Simulation summary

| Crystal | Symmetry | Case | experiment | Functional | Result |
|---|---|---|---|---|---|
| cubic pyrochlore Ca₂Ta₂O₇ | - | - | - | HSE06 | calculated band gap 3.78 eV |
| monoclinic CaCdSi₂P₄ | C2, #5 | - | - | r²SCAN+rVV10 | calculated smallest direct gap 0.83 eV |
| Nb9VO25 | I-4 | Ti on Nb's site | - | r²SCAN, against HSE06's band edges | E_C − E_D 2.17 eV; acceptor ionization energy 1.34 eV; distance of the deepest charge transition level from the closer band edge 1.34 eV |
| alpha-quartz SiO₂ | - | - | SiO2 (P42/mnm): optical gap 8.75 eV (single crystal, 290 K, optical absorption threshold) | r2SCAN | calculated smallest direct gap 6.89 eV |
| cubic BaSnO₃ | Pm-3m, #221 | - | bulk modulus 145.87 GPa (ceramic, 298 K, 95% dense, derived from measured E and G) | r²SCAN+rVV10 | bulk modulus 164 GPa |
| triclinic Ca₇PtSn₄Se₁₆ | P-1, #2 | - | - | HSEsol | magnetization M 0.00 μB per atom |
| orthorhombic Ru₆Al₅Ge | Cmmm, #65 | - | - | r²SCAN+rVV10 | E_f -0.66 eV/atom |
| monoclinic Tb₅SiSe₅ | C2/m, #12 | - | - | r²SCAN+rVV10 | volume per atom 26.2 Å³/atom |